{"compound": "PdCoZr2Si2", "space_group": "C2/m", "method": "PBEsol", "elastic Debye temperature [K]": 504.3}
{"compound": "SnPb3SeTe2S", "space_group": "Pmm2", "system": "+1.6% equibiaxial strain in (001), other strain components zero", "method": "HSE06", "mean distance to the nearest neighbour [Å]": 3.043, "shortest distance from Se to its first shell of neighbours [Å]": 2.930, "longest distance from Se to its first shell of neighbours [Å]": 3.231}
{"compound": "PbSe", "space_group": "Cmcm", "method": "LDA", "calculated band gap [eV]": 0.67, "lab value": "PbSe (Fm-3m): band gap = 0.28 eV (300 K)"}
{"compound": "CsBiSSe", "space_group": "R3m", "system": "+0.8% biaxial strain in the (0001) plane", "method": "LDA", "hole mass (harmonic mean over directions) [m_e]": 0.639, "energy relative to the unstrained cell [meV/atom]": 0.741, "mean in-plane stress, positive in tension [GPa]": 0.514}
{"compound": "PbSnRu", "space_group": "Ima2", "method": "HSE06", "volume [Å³/atom]": 20.3}
{"compound": "CoNi3Al4", "space_group": "P4/mmm", "method": "PET-OMat-S (machine-learned potential)", "remark": "without LO-TO splitting", "highest zone-center phonon [cm-1]": 365}
{"compound": "SnCdAs2", "space_group": "Ama2", "method": "r2SCAN+D3(BJ)", "volume [Å³/atom]": 28.1}
{"compound": "Zr4P", "space_group": "Pm-3m", "method": "WC", "volume [Å³/atom]": 23.0}
{"compound": "In4AsSb3", "space_group": "Amm2", "method": "AM05", "remark": "doubtful: it includes the strain energy of another functional's geometry", "energy relative to the I-42m order [meV/atom]": 6.975}
{"compound": "CuRh5Fe2", "space_group": "I4/mmm", "method": "MACE-MPA-0 (machine-learned potential)", "bulk modulus [GPa]": 211}
{"compound": "AgNi4Ir", "space_group": "P3m1", "method": "HISS", "magnetic moment [μB/atom]": 0.77}
{"compound": "C6H10INO2", "space_group": "P-1", "system": "under an applied pressure of 2 GPa", "method": "HSE06+D3(BJ)", "calculated smallest direct gap [eV]": 5.002}
{"compound": "C6H10Cl4N4Pt", "space_group": "P-1", "system": "at 1.5 GPa", "method": "r2SCAN+rVV10", "volume [Å³/atom]": 11.2, "lab value": "C6H10Cl4N4Pt (P-1) at ambient pressure: volume = 12.77 Å³/atom (293 K, diffraction)"}
{"compound": "WZr2Ge2", "space_group": "P4/mbm", "method": "HSE06", "formation energy [eV/atom]": -0.69}
{"compound": "Co3BSn", "space_group": "Pm-3m", "method": "r2SCAN", "density of states within about 0.2 eV of the Fermi level [states/eV per atom]": 0.681}
{"compound": "ThSi2-type YSi2", "space_group": "I41/amd", "system": "+1% biaxial strain in the (110) plane", "method": "r2SCAN+rVV10", "density of states within about 0.2 eV of the Fermi level [states/eV per atom]": 0.400}
{"compound": "Ca2SnSe4", "space_group": "Cmmm", "method": "HLE17", "electron effective mass [m_e]": 0.29}
{"compound": "CoNiCaC2", "space_group": "I-4m2", "method": "r2SCAN+rVV10", "remark": "doubtful: it includes the strain energy of another functional's geometry", "formation energy [eV/atom]": 0.03}
{"compound": "Rb2SI4", "space_group": "I4/mmm", "method": "rSCAN", "volume [Å³/atom]": 46.8}
{"compound": "BiNa3As6Se12", "space_group": "P-3", "method": "HSE06", "calculated smallest direct gap [eV]": 1.928, "hole mass (harmonic mean over directions) [m_e]": 0.848}
{"compound": "β-TaNO", "space_group": "P2_1/c", "system": "strained +2.25% in shear between [001] and [010]", "method": "PET-OMat-S (machine-learned potential)", "energy relative to the unstrained cell [meV/atom]": 1.850, "shear stress [GPa]": 2.375}
{"compound": "CuGaSiSe4", "space_group": "Aem2", "method": "r2SCAN", "remark": "doubtful", "hole mass (harmonic mean over directions) [m_e]": 0.824}
{"compound": "SnGeSi2O8", "space_group": "Pm", "method": "r2SCAN", "density [g/cm³]": 5.644, "mean distance to the nearest neighbour [Å]": 1.829, "lattice constant a [Å]": 4.355, "lattice constant b [Å]": 2.863, "lattice constant c [Å]": 8.863, "β of the conventional cell [°]": 90.11}
{"compound": "CrB-type NbB", "space_group": "Cmcm", "system": "+3% biaxial strain in the (010) plane, other dimensions held", "method": "PET-MAD-S 1.6 (machine-learned potential)", "energy relative to the unstrained cell [meV/atom]": 37.88, "mean in-plane stress, positive in tension [GPa]": 16.62}
{"compound": "MgZn7Se7Te", "space_group": "P3m1", "method": "PET-OMAD-S (machine-learned potential)", "lowest optical phonon at the zone centre (negative if imaginary) [cm⁻¹]": 21.08}
{"compound": "Ag2BeGeTe3S", "space_group": "P1", "method": "MACE-MPA-0 (machine-learned potential)", "formation energy [eV/atom]": -0.22}
{"compound": "SnPt2U", "space_group": "P6_3/mmc", "system": "(0001)-plane biaxial strain: +2.4%", "method": "BEEF-vdW", "magnetic moment [μB/atom]": 0.58}
{"compound": "TlKO", "space_group": "C2/m", "system": "uniaxial strain ∥ [010]: -3.6%, transverse dimensions constant", "method": "PBEsol", "static dielectric constant": 10.0}
{"compound": "Co3Ta", "space_group": "I4/mmm", "method": "vdW-DF-cx", "density of states within about 0.2 eV of the Fermi level [states/eV per atom]": 1.251}
{"compound": "Al4Mn3PdY2", "space_group": "P-4m2", "method": "HSE06", "volume [Å³/atom]": 19.7}
{"compound": "BeAs2", "space_group": "P2_1/c", "system": "under an applied pressure of 5 GPa", "method": "GAM", "hole mass (harmonic mean over directions) [m_e]": 0.313}
{"compound": "Sr5Ge3O8", "space_group": "I4mm", "method": "PBEsol", "electron effective mass [m_e]": 0.38}